Simulation summary

We ran optB88-vdW on NbTaLi$_2$O$_6$ (R$\bar{3}$, #148) and found that its calculated minimum direct energy gap is 2.972 eV.

When GaAl3N4 (P-43m) (+3.6% shear strain between [001] and [110]) is calculated with PBEsol, the calculated minimum direct energy gap is 3.126 eV. When GaAl3N4 (alloy, P63mc) is measured, the band gap is 5.2 eV (film, doped, 295 K, photoluminescence).

When Ba2CaSn3O9 (P-3m1) (on the lattice of Ba2CaTi3O9) is calculated with LDA, the calculated minimum direct energy gap is 2.398 eV.

When ordered AlP$_{0.25}$As$_{0.75}$ (Amm2, #38) is calculated with PBE0@PBE, the calculated minimum direct energy gap is 2.690 eV.

We ran PBE on SnBaCs$_2$I$_6$ (P4/m, #83) ((001) plane strained biaxially by +1%) and found that its calculated minimum direct energy gap is 1.645 eV.

We ran PBE on Si2As3PO14 (P1) and found that its calculated minimum direct energy gap is 2.792 eV.

When ScGe$_2$NbO$_8$ (I$\bar{4}$, #82) (+1% strain applied along the [001] axis) is calculated with PBEsol, the calculated minimum direct energy gap is 3.021 eV.

When Rb$_3$Cl$_2$Br (P$\bar{6}$m2, #187) (+2.4% [0001] uniaxial strain, lateral dimensions fixed) is calculated with HSE06@PBE, the calculated minimum direct energy gap is 5.229 eV.

We ran PBEsol on a two-dimensional (2D) nanosheet of WS$_2$ (+1% in-plane biaxial strain) and found that its calculated minimum direct energy gap is 1.856 eV.

We ran PBE+D3(BJ) on ordered Ge$_{0.75}$Si$_{0.25}$O$_2$ (P2/m, #10) (-1.6% strain applied along the [001] axis) and found that its calculated minimum direct energy gap is 1.874 eV.

When rutile (TiO$_2$) (at 2.5 gigapascals) is calculated with PBE, the calculated minimum direct energy gap is 1.828 eV. As measured, TiO2 (rutile, P42/mnm) at ambient pressure has a smallest direct gap of 3.2 eV.

When a two-dimensional (2D) nanosheet of Sb$_2$AsPS$_8$ is calculated with HSE06@PBE, the calculated minimum direct energy gap is 1.974 eV.

We ran HSE03 on AlIn$_2$ScO$_6$ (R3, #146) and found that its calculated minimum direct energy gap is 4.381 eV.

We ran r²SCAN on AlN (P$\bar{6}$m2, #187) and found that its calculated minimum direct energy gap is 2.325 eV. In the lab, AlN (F-43m) shows a smallest direct gap of 5.93 eV (film, spectroscopic ellipsometry).

We ran GW (G0W0 from PBE) on ordered GeSe$_{0.75}$Te$_{0.25}$ (Pm, #6) ((001) plane strained biaxially by -1.2%) and found that its calculated minimum direct energy gap is 1.043 eV.

When Ta$_2$O$_5$ (Pbam, #55) is calculated with r²SCAN, the calculated minimum direct energy gap is 3.430 eV. Experimentally, Ta2O5 (Amm2) has a band gap of 4.0 eV (powder, diffuse reflectance).

When Nb$_2$TaNa$_3$O$_9$ (P$\bar{3}$m1, #164) (at 10 gigapascals) is calculated with HSE06@PBE, the calculated minimum direct energy gap is 3.996 eV.

When beta-NaS (+1% strain applied along the [0001] axis) is calculated with GW (G0W0 from PBE), the calculated minimum direct energy gap is 2.828 eV.

When HfS2 (P63mc) is calculated with PBE, the calculated minimum direct energy gap is 1.843 eV.

When Ti$_2$PbBaO$_6$ (Fm$\bar{3}$m, #225) is calculated with PBEsol, the calculated minimum direct energy gap is 1.817 eV.

We ran PBE+D3(BJ) on cinnabar-type HgSe and found that its calculated minimum direct energy gap is 0.727 eV. When HgSe (F-43m) is measured, the band gap is 0.0 eV (zero-gap material).

When Al$_2$Ga$_2$GeO$_8$ (C2/m, #12) (at 6 gigapascals) is calculated with PBEsol, the calculated minimum direct energy gap is 3.333 eV.

When TlAgI$_2$ (P4/mmm, #123) (lattice fixed to that of KTlI$_2$) is calculated with HSE06@PBE, the calculated minimum direct energy gap is 2.028 eV.

We ran HSE06@PBE on Sn$_2$GeSiO$_8$ (Cmmm, #65) (-2.4% strain applied along the [001] axis) and found that its calculated minimum direct energy gap is 3.440 eV.